With DFT-PBEsol, we obtain for a neutral Pt vacancy in ZrPtGa in P63/mmc (36-atom cell, from the pure elements) a formation energy of 2.6 eV. Calculations on beta-NiO4U with TASK yield a largest atomic spin magnetic moment of 1.650 μB. Calculations on Mo7W5 in No. 12 with MACE-MPA-0 (machine-learned potential) yield a bulk modulus of 334 GPa. With DFT-HSE06, we obtain for B2BaBi2O7 in No. 155 a hole effective mass (harmonic mean over directions) of 1.134 m_0. With DFT (LDA), we obtain for AlLa3S7Ti in No. 173 (remark: doubtful: it includes the strain energy of another functional's geometry) a ΔE_f of -2.0 eV per atom. With r2SCAN+D3(BJ)-ATM, we obtain for a neutral O interstitial defect in In2NTi6 in No. 164 (27-atom cell) a density of states within about 0.4 eV of the Fermi energy of 0.949 states/eV per atom. Calculations on BaLaPd2Sb2 in No. 164 with DFT-PBEsol yield a frequency of the lowest Γ-point optical mode (negative values denote imaginary frequencies) of 34.24 cm-1. Calculations on S on the Te site in rock-salt SnTe in No. 225 (1 in 16) with DFT-PBEsol yield a substitution energy of -0.1 eV. With DFT-r2SCAN, we obtain for La4PdPt3Y6 in No. 1 a cell volume per atom of 29 Å3/atom. Calculations on Ga on the Zn site (12-fold site) in Cu2Sc2Zn3 in No. 12 (1 in 12) with DFT-PBEsol yield a density of states within about 0.4 eV of the Fermi energy of 0.605 states/eV per atom. With DFT-PBEsol, we obtain for PdPtF8 in Imm2 a largest normal-mode wavenumber at the simulation cell's Brillouin-zone center of 667.1 cm-1. Calculations on KMgSiTe4Tl in No. 23 with DFT-HSE06 yield a computed largest gap near E_F of 2.368 eV and a computed energy of the lowest unoccupied state relative to the highest occupied state of 2.368 eV. With optB88-vdW, we obtain for the (10-10) surface of BaPd2Au in R-3m (6.7 Å film) (remark: doubtful: it includes the strain energy of another functional's geometry) a surface energy per unit area of 1.1 J/m2. Calculations on Cr substituting for Ta in Ta2O5 in Pmmn (25% Cr) with PBEsol+U yield a net spin magnetisation per cell of 1 μB and a largest atomic spin magnetic moment of 0.900 μB. With DFT-HSE06, we obtain for a (10-10) slab of Au2MgY in No. 194 (12.0 Å film) (remark: doubtful: it includes the strain energy of another functional's geometry) a surface energy per unit area of 1.4 J/m2. Calculations on a (110) slab of La4Sc in No. 139 (7.7 Å film) with DFT-PBEsol yield a surface energy per unit area of 0.9 J/m2. Calculations on a neutral O interstitial defect in Mo3Se4TaTe4 in No. 8 (24-atom cell, from the pure elements) with DFT-HSE06 (remark: doubtful: it includes the strain energy of another functional's geometry) yield a formation energy of -0.9 eV. With M06-SX, we obtain for a neutral S interstitial in Sn3Ge3STe5 in P1 (24-atom cell) a computed largest gap near E_F of 0.329 eV and a computed energy of the lowest unoccupied state relative to the highest occupied state of 0.329 eV. With r2SCAN+D3(BJ), we obtain for Sb on the Te site (site 2 of 3) in ordered HfS0.5Te1.5 in No. 6 (1 in 12) a lattice parameter a of 6.707 Å, a lattice parameter b of 3.850 Å, a lattice constant c of 6.685 Å, an average distance from the dopant site to its 3 nearest neighbors of 2.899 Å and a relative change in volume per atom of -1.311 %. With MACE-MPA-0 (machine-learned potential), we obtain for S substituting for O in SrAgO2 in P4/mmm (1 in 16) a substitution energy of 1.4 eV. Calculations on AgFr2I6Tl in No. 225 with SCAN+rVV10 yield a density of states within about 0.4 eV of the Fermi energy of 0.417 states/eV per atom. With DFT-HSE06, we obtain for the (100) surface of Ti2In5 in P4/mbm (9.9 Å film) a computed electronic band gap of 0.0 eV. Experiment gives bulk Ti2In5 (P4/mbm) a band gap of 0 eV (metallic, no gap). With PET-OMat-S (machine-learned potential), we obtain for Al2InN3Zr6 in No. 63 a ΔE_f of -1.1 eV per atom. With DFT-PBEsol, we obtain for As on the Se site in a sheet of CoSe (1 in 18) a computed energy of the lowest unoccupied state relative to the highest occupied state of 0.000 eV. Calculations on a (010) slab of AgF8La2 in No. 12 (11.3 Å film) with DFT-r2SCAN yield a computed electronic band gap of 0.0 eV. With HISS, we obtain for a (11-20) slab of HIOSr in No. 186 (8.4 Å film) a computed electronic band gap of 5.1 eV. With HSE06+D3(BJ), we obtain for an ultrathin sheet of PtTe2 in No. 186 (3 layers) (remark: doubtful) a WF of 4.3 eV. In experiments on PtTe2 (1T, P-3m1), the work function is 4.65 eV (single crystal, (001) face, ultraviolet photoelectron spectroscopy). With MGGAC, we obtain for Pb on the Bi site (site 1 of 4) in BiBr in No. 2 (1 in 16) a net spin magnetisation per cell of 0.994 μB and a largest atomic spin magnetic moment of 0.318 μB. With PBEsol+D3, we obtain for a sheet of BiSbSe2Te in R3m (2 layers) an average electron effective mass of 0.10 m_0. With DFT-HSE06, we obtain for a (100) slab of AuP4Sn5 in No. 139 (5.9 Å film) (remark: doubtful) a density of states within about 0.2 eV of the Fermi energy of 0.307 states/eV per atom. With GAM, we obtain for a neutral vacancy on the Te sublattice in AuIr2Te4 in No. 227 (56-atom cell, from the pure elements) a formation energy of 1.6 eV. With DFT-r2SCAN, we obtain for a (11-20) slab of C2Mo2V in No. 166 (7.4 Å film) a density of states within about 0.2 eV of the Fermi energy of 0.684 states/eV per atom.